First-principles data

BiAlO$_{3}$ [P4mm], at 2 GPa by LDA (remark: doubtful: it relaxed to a cell whose proportions differ from the given one's by over 8%) => atomic volume 10.6 Å^3/atom
cubic SrTiO$_{3}$ by LDA => atomic volume 11.5 Å^3/atom; vs observed: volume = 11.91 Å³/atom (diffraction)
rock-salt HfC [Fm-3m], at 3 GPa by revTPSS => atomic volume 12.2 Å^3/atom
SiSBr$_{2}$ [C2/m] by rVV10 => atomic volume 26.6 Å^3/atom
SnSi$_{2}$O$_{6}$ [C2] by PET-MAD-S 1.6 (machine-learned potential) => atomic volume 14.3 Å^3/atom
ordered AlAs$_{0.25}$Sb$_{0.75}$ [Cmmm], at 2 GPa by LDA => atomic volume 19.8 Å^3/atom
ordered AlAs$_{0.5}$Sb$_{0.5}$ [Pmn2$_{1}$], -4.5% uniaxial strain along [010] by PBEsol => atomic volume 25.3 Å^3/atom
rutile TiO$_{2}$ [P4$_{2}$/mnm], at 4.5 GPa by PBEsol+U => atomic volume 10.5 Å^3/atom; vs observed: TiO2 (P42/mnm) at ambient pressure: volume = 10.38 Å³/atom (diffraction)
ordered Mg$_{0.5}$Cd$_{0.5}$S$_{0.5}$Se$_{0.5}$ [P3m1] by PBEsol => atomic volume 25.4 Å^3/atom
Pd$_{2}$LiBi [Fm-3m] by PBEsol => atomic volume 16.8 Å^3/atom
SbAsTa$_{2}$O$_{8}$ [P1] by r2SCAN => atomic volume 13.3 Å^3/atom
MnCo$_{6}$Pt [P4/mmm] by PBEsol (remark: doubtful) => atomic volume 11.0 Å^3/atom
CsCl-type CuZr by PET-MAD-S 1.6 (machine-learned potential) => atomic volume 17.2 Å^3/atom
FePO$_{3}$ [R3m], -0.5% biaxial strain in the (0001) plane by PET-OMat-S (machine-learned potential) => atomic volume 13.5 Å^3/atom
rock-salt GaN by PBE => atomic volume 9.7 Å^3/atom; vs observed: GaN (P63mc): volume = 11.52 Å³/atom (diffraction)
ErV$_{2}$Fe$_{10}$ [Immm] by PBE => atomic volume 12.8 Å^3/atom